Simulation summary

AgPbInS<sub>3</sub> (space group #8); r²SCAN; volume: 27 Å³ per atom
InAl<sub>2</sub>NAs<sub>2</sub> (space group #44), -2.25% (100) biaxial strain; r2SCAN+SOC; theoretical band gap: 0.7 eV
In<sub>4</sub>Al<sub>2</sub>P<sub>3</sub>As<sub>3</sub> (space group #156), at p = 4 GPa; PBE0; volume: 24 Å³ per atom
RbLiCdS<sub>2</sub> (space group #119); WC; theoretical band gap: 1.8 eV
Li<sub>2</sub>RaSnSe<sub>4</sub> (space group #121); GGA-PBEsol; hole mass (harmonic mean over directions): 0.727 m_e; shear modulus (Hill average): 16.15 GPa; Young's modulus (Hill average): 41.79 GPa; elastic constant C11: 59.45 GPa; elastic constant C12: 29.14 GPa; elastic constant C13: 22.73 GPa
SnSTe (space group #12); rev-vdW-DF2; volume: 30 Å³ per atom
AgAlS2 (space group P3m1), +1% biaxial strain in the (10-10) plane; B1WC; theoretical smallest direct gap: 2.749 eV [experiment: unstrained AgAlS2 (chalcopyrite, I-42d): band gap 3.13 eV]
HfS (space group #109), -3% (001) biaxial strain; r2SCAN+SOC; volume: 16 Å³ per atom
ordered Cd<sub>0.25</sub>Hg<sub>0.75</sub>Se (space group #121); MS2 (remark: doubtful: it includes the strain energy of another functional's geometry); energy of formation: -0.3 eV per atom
YRhNi2 (space group C2/m); optB86b-vdW; net moment: 0.2 μB per atom
PtRh<sub>2</sub> (space group #63); rSCAN (remark: doubtful: it includes the strain energy of another functional's geometry); energy of formation: 0.0 eV per atom
Cd<sub>3</sub>BiBr<sub>2</sub>Cl (space group #6); GGA-PBEsol; energy of formation: -0.6 eV per atom
CdZn5SSe5 (space group Cm), +3.6% shear strain between [001] and [010]; r²SCAN; energy relative to the unstrained cell: 2.216 meV/atom; shear stress: 0.853 GPa
Au<sub>3</sub>Cu<sub>5</sub> (space group #65), at p = 3 GPa; r²SCAN; theoretical band gap: 0.0 eV
In<sub>3</sub>GaAl<sub>2</sub>Sb<sub>6</sub> (space group #115); TM (remark: doubtful: it includes the strain energy of another functional's geometry); energy of formation: 0.0 eV per atom
CdSnO<sub>3</sub> (space group #11); HSE; theoretical band gap: 2.4 eV [experiment: CdSnO3 (Pnma): band gap 3.0 eV (powder)]
Al<sub>2</sub>PBi (space group #122), -1.5% axial strain in the [001] direction; HLE17; theoretical smallest direct gap: 1.337 eV
ZnYScSSe3 (space group P1), on the lattice of ZnScInSSe3; HSE; theoretical smallest direct gap: 3.182 eV
alpha-Ta<sub>2</sub>C (space group #164), -0.8% (11-20) biaxial strain; r²SCAN; density of states within about 0.2 eV of the Fermi level: 0.231 states/eV per atom; energy relative to the unstrained cell: 3.153 meV/atom; mean in-plane stress, positive in tension: -4.659 GPa
Sr2CaMgO4 (space group I-4m2); r2SCAN+D3(BJ); energy of formation: -2.9 eV per atom
Zr2TiGa (space group P4/mmm); HSE12s; density of states within about 0.2 eV of the Fermi level: 0.670 states/eV per atom; mean Fermi velocity: 3.690 10⁵ m/s
MgInZr<sub>8</sub>Cu<sub>2</sub> (space group #139); r2SCAN+SOC; theoretical band gap: 0.0 eV
WC (space group #63), with the lattice vectors of WB; HSE; theoretical band gap: 0.0 eV [experiment: unstrained WC (P-6m2): band gap 0 eV (a metal, no gap)]
ZnHg4S2Te3 (space group R3m); r²SCAN; density: 7.239 g/cm³; mean distance to the nearest neighbour: 2.605 Å; lattice constant a: 4.399 Å; lattice constant c: 53.98 Å; mean distance from the Hg site to its 4 nearest neighbours: 2.729 Å
V4CrFe (space group P4/mmm), -1% biaxial strain in the (001) plane; PET-OMAD-S (machine-learned potential); lowest optical phonon at the zone centre (negative if imaginary): 118.4 cm⁻¹
LaCu<sub>2</sub>BiO<sub>2</sub>Se<sub>2</sub> (space group #99); HSE; theoretical band gap: 1.0 eV
HgGaSeI (space group #156); PBEsol+D4; highest zone-centre vibration of the computed cell: 266.1 cm⁻¹
K<sub>2</sub>O (space group #62); r2SCAN+D4 (remark: without LO-TO splitting); top optical phonon: 334 cm⁻¹
B20 RuGe (space group P213), +0.75% biaxial strain in the (111) plane; HSE; theoretical band gap: 0.6 eV [experiment: unstrained RuGe (B20 cubic, P213): band gap 0.15 eV (ceramic, electrical resistivity)]
Ti5Ru (space group P4/mmm); HSE; theoretical band gap: 0.0 eV
MgCd2O3 (space group P3m1); r²SCAN; lowest optical phonon at the zone centre (negative if imaginary): 39.11 cm⁻¹; mean lattice thermal conductivity at 300 K: 13.27 W/(m K); lattice thermal conductivity across the c axis at 300 K: 15.72 W/(m K); lattice thermal conductivity along the c axis at 300 K: 8.353 W/(m K); mean lattice thermal conductivity at 300 K with a single isotope of each element: 13.82 W/(m K)
SnCd4S2Te3 (space group R3m); DSH; theoretical smallest direct gap: 1.236 eV